[r2SCAN] C28H24N6 (P-1, no. 2): E_g (r2SCAN, no SOC) = 3.17 eV
[r2SCAN] Zr2AtBr5 (Amm2, no. 38): E_g (r2SCAN, no SOC) = 0.26 eV
[r2SCAN] lutetium sulfide (Pnma, no. 62): E_g (r2SCAN, no SOC) = 1.00 eV; vs measured: Lu2S3 (corundum, R-3c): band gap 3.18 eV
[r2SCAN] C12H11Cl2N3Zn (P-1, no. 2): E_g (r2SCAN, no SOC) = 1.48 eV
[r2SCAN] KHSe3 (P-1, no. 2): E_g (r2SCAN, no SOC) = 1.19 eV
[r2SCAN] barium triselenide (Pc, no. 7): E_g (r2SCAN, no SOC) = 0.94 eV; vs measured: BaSe3 (P-421m): band gap 1.6 eV (powder, optical absorption edge)
[r2SCAN] Na2MoF8 (P1, no. 1): E_g (r2SCAN, no SOC) = 2.95 eV
[r2SCAN] SrPdO3 (C2221, no. 20): E_g (r2SCAN, no SOC) = 1.19 eV
[r2SCAN] CaBi2O5 (Pbca, no. 61): E_g (r2SCAN, no SOC) = 1.03 eV
[r2SCAN] Na4Cd2Si3O10 (C2/c, no. 15): E_g (r2SCAN, no SOC) = 3.38 eV
[r2SCAN] BiICl2 (C2/m, no. 12): E_g (r2SCAN, no SOC) = 2.96 eV
[r2SCAN] SrLaAgS3 (Cmcm): E_g (r2SCAN, no SOC) = 2.26 eV
[r2SCAN] NaInP2O7 (C2, no. 5): E_g (r2SCAN, no SOC) = 4.68 eV
[r2SCAN] cesium tetrafluoroarsenate(III) (P21, no. 4): E_g (r2SCAN, no SOC) = 5.23 eV
[r2SCAN] Be2TeSe (P-4m2, no. 115): E_g (r2SCAN, no SOC) = 2.29 eV
[r2SCAN] C10H14B2CdCl4N2O4 (P-1): E_g (r2SCAN, no SOC) = 2.64 eV
[r2SCAN] Sr2CaTeO6 (Fm-3m): E_g (r2SCAN, no SOC) = 4.32 eV; vs measured: Sr2CaTeO6 (monoclinic double perovskite, P21/c): band gap 3.75 eV (ceramic, UV-vis diffuse reflectance)
[r2SCAN] Cs2RbIF6 (P-1, no. 2): E_g (r2SCAN, no SOC) = 3.58 eV
[r2SCAN] BaAgAuTe2 (Cmme, no. 67): E_g (r2SCAN, no SOC) = 0.80 eV
[r2SCAN] C4H16In2N2S7Sb2 (C2/c, no. 15): E_g (r2SCAN, no SOC) = 3.09 eV
[r2SCAN] BaVO2(AsO4) (P21/c): E_g (r2SCAN, no SOC) = 3.03 eV
[r2SCAN] AgMg2InSe4 (I-42m, no. 121): E_g (r2SCAN, no SOC) = 1.73 eV
[r2SCAN] KTl3In2I6 (C2/m, no. 12): E_g (r2SCAN, no SOC) = 2.15 eV
[r2SCAN] Ca6P3N (R-3): E_g (r2SCAN, no SOC) = 1.73 eV